Computed values

Task: estimate the PBE result for AgCrSe2 [R3m].
Answer: average volume per atom 21 Å³/atom
As measured, it has a volume of 20.66 Å³/atom (4 K, diffraction).

Task: estimate the r²SCAN result for HfCoSn [P-62m].
Answer: formation energy from the elements -0.4 eV per atom

Q: What does r²SCAN+rVV10 give for Cs2ZrSe3 [Cmcm]?
A: The formation energy from the elements is -1.6 eV per atom.

Q: What does r²SCAN+U give for NaVF3 [Imma]?
A: The net magnetic moment μ is 0.0 μB/atom.

Q: What does r²SCAN give for Os2Sr2O7 [Imm2]?
A: The net magnetic moment μ is 0.0 μB/atom.

Q: What does r²SCAN+rVV10 give for GdSb2 [Cmce]?
A: The largest local moment is 7.09 Bohr magnetons, the volume magnetization μ0M is 0.00 T, the magnitude of the spin polarization at the Fermi level is 0.0 % and the energy of the lowest non-ferromagnetic order relative to the ferromagnetic state is -11 meV per magnetic atom.

Task: estimate the PBE0 result for NaN3 [P3121].
Answer: average volume per atom 14 Å³/atom

Task: estimate the r²SCAN+U result for V7O8 [I-42m].
Answer: volumetric mass density 5.23 g cm⁻³, formation energy with respect to competing phases 20 meV/atom and density of states at the Fermi level 0.40 per eV per atom

Task: estimate the r²SCAN result for Be2LaH7 [P21].
Answer: formation energy from the elements -0.3 eV per atom

Q: What does PBE give for Ca2YTaO6 [P21/c]?
A: The volumetric mass density is 5.55 g cm⁻³, the formation energy with respect to competing phases is 6 meV/atom and the cohesive energy is 6.67 eV per atom.

Q: What does r²SCAN give for CrLaSe3 [Pnma]?
A: The average volume per atom is 24 Å³/atom.

Q: What does r²SCAN give for WHf4N4 [P4/nmm] (nonmagnetic calculation)?
A: The average volume per atom is 12 Å³/atom.